DFT results

Crystal	Space group	Method	B_R (300 K, r2SCAN) [GPa]	measured
Na2PtS2	#36	r²SCAN+rVV10, Reuss's bound at 300 K	40.8	-
CaRuRhSi2	I-4m2	r²SCAN, Reuss's bound at 300 K	118.6	-
C2CaRu2	#70	r²SCAN, Reuss's bound at 300 K	197.3	-
S4Sc3	#139	r²SCAN, Reuss's bound at 300 K	84.4	-
antiperovskite Y3TlC	Pm-3m	r²SCAN, Reuss's bound at 300 K	80.4	-
Ni2Ir	Cmcm	r²SCAN, Reuss's bound at 300 K	224.9	-
ditantalum silicide (Ta2Si)	#140	r²SCAN, Reuss's bound at 300 K	223.9	-
Sc2Te4Zr	#12	r²SCAN, Reuss's bound at 300 K	48.8	-
S8ScTi4	#166	r²SCAN, Reuss's bound at 300 K	63.1	-
Gd3InO6	#148	r²SCAN, Reuss's bound at 300 K	142.1	-
Fe5Pd7	#12	r²SCAN, Reuss's bound at 300 K	164.1	-
AlCaNi2	#51	r²SCAN, Reuss's bound at 300 K	63.1	-
Sc2NiIn8	P4/mmm	r²SCAN, Reuss's bound at 300 K	65.6	-
zinc-blende GeSi	F-43m	r²SCAN, Reuss's bound at 300 K	82.3	-
Cu13Al3	P4/mmm	r²SCAN, Reuss's bound at 300 K	144.4	-
scheelite-type hafnium germanate	-	r²SCAN, Reuss's bound at 300 K	227.1	bulk modulus = 242 GPa
N3Y2Zr	#164	r²SCAN, Reuss's bound at 300 K	192.4	-
AcCrO4Sr	#107	r²SCAN, Reuss's bound at 300 K	143.0	-
LaMg2P2	#164	r²SCAN, Reuss's bound at 300 K	70.0	-
Al2Ni6Zr3	#229	r²SCAN, Reuss's bound at 300 K	148.5	-
ErGe2Ir	#71	r²SCAN, Reuss's bound at 300 K	132.6	-
strontium metasilicate (SrSiO3)	#221	r²SCAN, Reuss's bound at 300 K	216.4	bulk modulus = 211 GPa (diamond-anvil cell P-V data)
Hf3Nb2Ga3	P63/mcm	r²SCAN, Reuss's bound at 300 K	142.2	-
N6Ti5Zn	#12	r²SCAN, Reuss's bound at 300 K	265.6	-